First-principles data

Crystal & Symmetry & Theory & Remark & Result & measured \\
\hline
HfIrGe & P-62m, no. 189 & r²SCAN & - & optical dielectric constant (real part, 633 nm) 13; Im(ε) at 633 nm 18 & - \\
C3H10HgI3N & P2_1/c, no. 14 & r²SCAN+rVV10 shifted to the HSE06 gap & - & index of refraction at 589 nm for light polarized 22° from the c-axis 1.92; 589 nm refractive index along an indicatrix axis inclined at 24° to a 2.02; b-axis refractive index at 589 nm 2.13 & - \\
MgPd6Pt & P4/mmm, no. 123 & r²SCAN & - & interband ε2 averaged over 800–2500 nm 51 & - \\
YCu3Zn & I4mm, no. 107 & r²SCAN & - & closest Cu–Zn contact distance 2.42 Å; shortest Cu–Cu bond length 2.43 Å; closest Y–Cu contact distance 2.96 Å & - \\
Y3Ga2Sn2 & Immm, no. 71 & r²SCAN & metallic, and in good metals electrons carry most of the heat & ratio of bulk modulus to shear modulus 1.56; longitudinal wave speed cL 4.69 km/s; transverse speed of sound 2.76 km/s; Debye velocity 3.05 km/s; Debye temperature θD 312 K; κ_min 0.67 W/(m K) & - \\
Zr5AgSb3 & P6_3/mcm, no. 193 & r²SCAN & - & reflectance at a wavelength of 450 nm 43 %; reflectance at a wavelength of 550 nm 50 %; reflectance at a wavelength of 633 nm 52 %; reflectance at a wavelength of 650 nm 52 % & - \\
Sc2InSb & I-4m2, no. 119 & r²SCAN & - & antimony 5s occupation number per atom 1.6; Sb 5s-band center vs. EF (occupied states) -9.96 eV; antimony 5p occupation number per atom 3.7; Sb 5p-band center vs. EF (occupied states) -3.42 eV & - \\
Hg2CdS3 & Cmc2_1, no. 36 & r²SCAN+rVV10 & - & ratio of bulk modulus to shear modulus 4.40; longitudinal wave speed cL 3.49 km/s; transverse speed of sound 1.46 km/s; Debye velocity 1.65 km/s; Debye temperature θD 167 K; κ_min 0.41 W/(m K) & - \\
LaPt4Sn & F-43m & r²SCAN & - & abs. cross section per particle volume (small sphere in water, 400–700 nm) 12 μm²/μm³; abs. cross section per particle volume (small sphere in water, 700–1350 nm) 4.7 μm²/μm³ & - \\
YRh3O6 & Cmmm, no. 65 & r²SCAN & - & fractional change in magnetic moment per fractional change in volume 1.77; bulk modulus under hydrostatic loading 216 GPa & - \\
KMgPdCl6 & C2, no. 5 & HSE06 & - & largest sphere-integrated Pd moment magnitude 0.55 μ_B; largest sphere-integrated Cl moment magnitude 0.14 μ_B & - \\
CsBi2CuS4 & Cmc21 & r²SCAN+rVV10 & - & mean Bader charge on cesium atoms 0.80 e; mean Bader charge on bismuth atoms 1.35 e; mean Bader charge on copper atoms 0.48 e; mean Bader charge on sulfur atoms -1.00 e & - \\
AgBi2 & C2/m, no. 12 & r²SCAN+rVV10 & - & mean Bader charge on silver atoms -0.08 e; mean Bader charge on bismuth atoms 0.04 e & - \\
CuMnIrO6 & P-1, no. 2 & r²SCAN+U & - & Vzz(Mn) 1.61 ×10²¹ V/m²; η of the EFG at Mn 0.60; magnitude of CQ(Mn) 12.9 MHz; position of the highest-frequency peak in the manganese NQR spectrum 3.64 MHz & - \\
cubic perovskite LaAlO3 & - & HSE06 & - & calculated bandgap energy 4.86 eV & LaAlO3 (R-3c): band gap 5.6 eV (single crystal, optical measurement) \\
C3H6ClNO & P2_1/c, no. 14 & r²SCAN+rVV10 & - & shear modulus μ 6.2 GPa; Young modulus 16.3 GPa; Poisson's ratio (μ) 0.32; density ρ 1.52 g/cm^3; bulk modulus under hydrostatic loading 14.5 GPa; A^U 1.2 & - \\
CsTlWS4 & P2_1/m, no. 11 & r²SCAN+rVV10 & - & elastic constant C44 5.0 GPa; elastic constant C55 6.5 GPa; elastic constant C66 3.7 GPa; elastic constant C15 -1.5 GPa; elastic constant C25 0.2 GPa; elastic constant C35 3.9 GPa & - \\
AgPaI6 & C2/m, no. 12 & r²SCAN+rVV10 & - & silver 4d occupation number per atom 9.9; occupied Ag 4d band centre relative to the VBM -3.30 eV; protactinium 6d occupation number per atom 2.8; protactinium 5f occupation number per atom 1.7; occupied Pa 5f band centre relative to the VBM -1.51 eV; iodine 5p occupation number per atom 5.1 & - \\
Na3Pu3SbSe8 & R-3m, no. 166 & r²SCAN+rVV10 & - & mean atomic volume 27.4 Å³/atom & - \\
Li2SbBS4 & Pmn2_1, no. 31 & r²SCAN shifted to the HSE06 gap & - & calculated absorption onset relative to the band gap 0.50 eV; direct absorption onset at α = 10 μm⁻¹ 2.53 eV; direct absorption coefficient at 589 nm 0.00 per μm; η_max of an ideal 0.5 μm thick solar cell (direct transitions only) 12.4 % & - \\
Zn2In3 & P6_3/mmc, no. 194 & r²SCAN & - & mean Bader charge on zinc atoms -0.22 e; mean Bader charge on indium atoms 0.14 e & - \\
Pd2HfIn & P4/mmm, no. 123 & r²SCAN & - & Vzz(Pd) -7.35 ×10²¹ V/m²; η of the EFG at Pd 0.00; magnitude of CQ(Pd) 117 MHz; position of the highest-frequency peak in the palladium NQR spectrum 35.2 MHz; Vzz(Hf) 7.63 ×10²¹ V/m²; η of the EFG at Hf 0.00 & - \\
YTaCo & P4/nmm, no. 129 & r²SCAN & - & spectral position of the reflectivity minimum 520 nm; reflectance at the dip minimum 44 % & - \\
HoUSe4 & C2/m, no. 12 & r²SCAN+rVV10 & - & mh* (5° from c*) 0.57 mₑ; mh* along b 1.8 mₑ; hole band mass in a direction inclined at 5° to [100] 2.7 mₑ & - \\